Simulation summary

Within DFT (PBEsol), lead yttrium niobium oxide (Pb₂YNbO₆) in Fm3̄m (keeping the Ba₂YNbO₆ lattice) is found to have an average nearest-neighbor distance of 2.211 Å and an average Pb-site bond length (12 nearest neighbors) of 2.980 Å.

Within DFT (r2SCAN), ordered Hf₀.₆Ti₀.₄O₂ in I4/mmm (keeping the Hf₃Zr₂O₁₀ lattice) (remark: doubtful) is found to have a direction-averaged hole mass m_h (harmonic mean) of 0.666 m_0.

Within HSE06@PBE, Cd₃HgS₂Se₂ in Cm is found to have a theoretical smallest valence-to-conduction band gap at the same k-point of 1.157 eV.

magnesium cadmium zinc telluride (MgCdZn₂Te₄) in Cm was studied in DFT (PBEsol), where its mean atomic volume equals 31 Å³ per atom.

WMo3S8 in Pmm2 was studied in DFT (PBE) (remark: doubtful), where its m_e* equals 0.68 m_0.

rock-salt CdS was studied in GW (G0W0 from PBE), where its theoretical E_g equals 1.2 eV. When CdS (phase not stated) is measured, the band gap is 2.42 eV (direct, bulk).

ordered W₀.₅Mo₀.₅ in Cmmm was studied in EAM (force field), where its relative energy vs. the Cmm2 polymorph equals 2.52 meV per atom.

cubic SrHfO₃ was studied in DFT (PBE), where its theoretical smallest valence-to-conduction band gap at the same k-point equals 4.040 eV. Experimentally, SrHfO3 (Pnma) has a band gap of 6.1 eV (film, spectroscopic ellipsometry).

Within PBEsol+U, Ba2TiSnO6 in Amm2 is found to have a m_e* of 0.32 m_0.

Within LAK, Sc2NbVAl4Sb4 in C222 is found to have a DOS within ~0.4 eV of E_F of 0.464 states/eV per atom.

Within DFT (PBE), ordered Mg₀.₅Zn₀.₅Se in P3m1 is found to have a theoretical smallest valence-to-conduction band gap at the same k-point of 1.552 eV.

lanthanum rhodium copper antimonide (La₂RhCuSb₄) in P4̄m2 was studied in SCAN (remark: doubtful: it includes the strain energy of another functional's geometry), where its ΔE_f equals -0.9 eV/atom.